## B2 TiRh (space group Pm-3m)
PBE results
atomic volume: 15 Å3/atom
expt.: TiRh (P4/mmm): volume = 14.95 Å³/atom (diffraction)

## WMoS4 (space group R3m), -2.4% biaxial strain in the (0001) plane
PBE+D3(BJ) results
harmonic average of the effective mass of holes over crystal directions: 0.794 m₀
E(ε) − E(0): 19.29 meV/atom
average in-plane stress (tensile positive): -7.606 GPa

## Y3CF5 (space group No. 189)
rSCAN results
me*: 0.66 m₀

## Cu3CsS2 (space group No. 164), -3% uniaxial strain along [1-100]
PBE results
harmonic average of the effective mass of holes over crystal directions: 0.709 m₀
E(ε) − E(0): 1.557 meV/atom
uniaxial stress σ (positive in tension): -0.531 GPa

## Sn2CdTlBa4 (space group No. 166)
SevenNet-0 (machine-learned potential) results
Hill shear modulus: 5.28 GPa
E_Hill: 14.54 GPa
C11: 30.25 GPa
C12: 15.65 GPa
C13: 13.01 GPa
C33: 33.01 GPa

## AsInP2 (space group Cm)
PBEsol results
ρ: 4.973 g/cm^3
nearest-neighbor distance averaged over all atoms: 2.452 angstrom
a-axis length: 14.34 angstrom
b-axis lattice constant: 3.845 angstrom
lattice parameter c: 9.168 angstrom
angle between the a and c axes of the conventional cell: 93.89 deg

## NiHfSi (space group No. 216)
PBEsol results
remark: doubtful
C11: 294.2 GPa
C12: 104.8 GPa
polycrystalline Poisson's ratio ν (Hill average): 0.264
aggregate compressional wave velocity VP: 5.603 km/s

## CuLaS2 (space group No. 14), -1% uniaxial strain along [010]
PBE results
calculated direct gap Eg,dir: 1.359 eV

## MoReSe4, freestanding sheet
PBEsol results
a-axis length: 3.188 angstrom
b-axis lattice constant: 5.674 angstrom
nearest-neighbor distance averaged over all atoms: 2.501 angstrom
thickness d from the bottommost to the topmost atom: 3.585 angstrom

## Sb4Se3Te3, freestanding sheet
HSE06@PBE results
electron affinity (EA): 4.7 eV

## GaAl2YN4 (space group No. 65), +1.5% biaxial strain in the (010) plane
mBJ results
calculated direct gap Eg,dir: 2.799 eV

## Cu15Al4 (space group P4/mmm), -2% biaxial strain in the (001) plane
EAM (force field) results
atomic volume: 12 Å3/atom